compound, space group, measured, method, remark, longitudinal wave velocity of the polycrystalline aggregate [km/s], aggregate shear-wave velocity VS [km/s], θD from elastic constants [K]
rocksalt SnTe, "Fm-3m, no. 225", "longitudinal speed of sound 3250 m/s, or 3.25 km/s (ultrasonic pulse echo), transverse speed of sound 1750 m/s (ultrasonic pulse echo), Debye temperature 139 K (high-temperature constant value)", r2SCAN meta-GGA, -, 3.655, 2.161, 224.0
rocksalt PbTe, -, "longitudinal speed of sound 2910 m/s (300 K, ultrasonic pulse-echo), transverse speed of sound 1600 m/s (NaCl type), Debye temperature 136 K (from elastic constants, ultrasonic wave velocity)", PET-OMat-S (machine-learned potential), -, 2.782, 1.501, 151.8
rocksalt LaAs, "Fm-3m, no. 225", -, DFT (PBEsol), -, 4.585, 2.659, 285.9
Ca3PbF8, Pm-3m, -, SevenNet-0 (machine-learned potential), -, 5.066, 2.605, 353.3
antifluorite Mg2Sn, -, "Debye temperature 340 K (from elastic constants, from measured elastic constants)", vdW-DF-cx, -, 4.833, 2.893, 321.0
NaCl-type GaN, -, "GaN (P63mc): transverse speed of sound 4.444 km/s (single crystal, average of measured single-crystal elastic constants), Debye temperature 600 K (298 K); GaN (wurtzite, P63mc): longitudinal speed of sound 8 km/s", PET-OMAD-S (machine-learned potential), -, 7.827, 4.573, 715.2
ordered K0.5Rb0.5Au, "Fm-3m, no. 225", -, DFT (PBE), -, 1.921, 1.082, 109.8
austenite (Fe), -, "Fe (Im-3m): longitudinal speed of sound 5900 m/s, or 5.9 km/s (298 K), transverse speed of sound 3200 m/s, Debye temperature 467 K (bulk Fe, approximate value)", MACE-MPA-0 (machine-learned potential), not the ground state, 4.266, 2.896, 432.2